{"formula": "ilmenite-type LiAsO₃", "case": "(0001)-plane biaxial strain: -1.6%", "xc": "PBEsol+D3(BJ)", "theoretical band-gap energy [eV]": 4.0}
{"formula": "YAlO₃", "sg": "Pnma, orthorhombic", "xc": "PBE0@PBE", "theoretical Eg^dir [eV]": 8.438}
{"formula": "VPt2NiSi2", "sg": "Pmc21", "case": "on the lattice of VCo2NiSi2", "xc": "PBE", "mean nearest-neighbor separation [Å]": 2.236, "mean distance between the platinum site and the 4 closest atoms [Å]": 2.295}
{"formula": "SnGeSeTe", "sg": "Pmm2, orthorhombic", "case": "(001)-plane biaxial strain: +0.75%", "xc": "PET-MAD-S 1.6 (machine-learned potential)", "remark": "without LO-TO splitting", "highest optical phonon frequency at Γ [cm-1]": 168}
{"formula": "Zn2SeTe", "sg": "P2", "xc": "PBEsol", "electron effective mass [m_0]": 0.06}
{"formula": "TiMoN₂", "sg": "P-3m1, trigonal", "case": "under 15 GPa pressure", "xc": "PBE+SOC", "remark": "doubtful", "⟨vF⟩ [10⁵ m/s]": 3.562}
{"formula": "CrSBr", "sg": "Pmmn", "case": "at 6 GPa", "xc": "PBEsol", "magnetic moment [μB/atom]": 1.0, "experiment": "CrSBr (orthorhombic layered van der Waals, Pmmn) at ambient pressure: saturation moment per atom = 0.9167 μB (single crystal, in a saturating field, magnetization)"}
{"formula": "Na₂PtO₂", "sg": "Immm, orthorhombic", "case": "(001)-plane biaxial strain: -1.2%", "xc": "PBE", "softest optical mode frequency at q = 0 (negative if unstable) [cm-1]": 118.6}
{"formula": "Ge₂Sb₂SeSTe₃", "sg": "Cm, monoclinic", "xc": "r²SCAN", "lattice constant a [Å]": 13.45, "cell length b [Å]": 5.867, "cell length c [Å]": 9.595, "calculated density [g/cm3]": 5.401, "mean nearest-neighbor separation [Å]": 2.662, "conventional unit-cell parameter β [deg]": 134.2}
{"formula": "MgFeO₂", "sg": "R-3m, rhombohedral", "xc": "SCAN", "magnetic moment [μB/atom]": 1.0}
{"formula": "high-temperature tetragonal La₂CuO₄", "case": "ε_[001] = +1%, uniaxial", "xc": "LDA", "DOS near EF (about ±0.2 eV) [states/eV per atom]": 0.159}
{"formula": "LuScO₃", "sg": "Pnma, orthorhombic", "case": "in the GdScO₃ lattice", "xc": "HSE03", "theoretical Eg^dir [eV]": 5.915}